Computed values

* ordered Sn₀.₅Si₀.₅O₂ (Cmmm): SCAN calculated E_g^dir 3.058 eV
* AlGa₂B₃N₆ (Cm): PET-OMat-S (machine-learned potential) Hill-averaged shear modulus G_H 128.8 GPa, aggregate Young's modulus Y (VRH) 325.8 GPa, highest zone-center phonon frequency of the computed cell 1034 1/cm, GaBN₂–AlBN₂ mixing energy (R3m endmembers as reference) -1.861 meV/atom, Poisson's ratio (Voigt–Reuss–Hill average) 0.265, hardness (Vickers, empirical estimate) 19.45 GPa
* (110)-oriented D03 triiron silicide surface, 7.9 Å thick film: PBEsol surface energy 2.60 J m⁻²
* europium sulfide (Fm3̄m): PBE net spin moment 3.50 Bohr magnetons per atom [measured: saturation moment per atom 3.44 μB (NaCl type, 0 K)]
* MgZn₂O₃ (I4̄m2), Al_Zn, -2.4% (001) epitaxial strain, dopant fraction 1/18: LDA calculated max. energy gap near E_F 1.249 eV, calculated highest occupied to lowest unoccupied eigenvalue gap 0.000 eV [measured: MgZn2O3 (alloy, P63mc): band gap 3.99 eV (film, optical transmission)]
* Ta₂AgCu₃ (P3m1): LDA electronic DOS in a window of about ±0.4 eV centered on the Fermi energy 0.576 states/eV per atom
* ordered WSe₀.₂₅Te₁.₇₅ (P3m1), V_Te× (site 6 of 7), 36-atom supercell, referenced to the pure elements: SevenNet-l3i5 (machine-learned potential) (remark: doubtful: it includes the strain energy of another functional's geometry) ΔE_f 2.32 eV
* VTiTaC3 (I4mm), (110) surface, 8.6 Å film: PBE electron work function 3.90 eV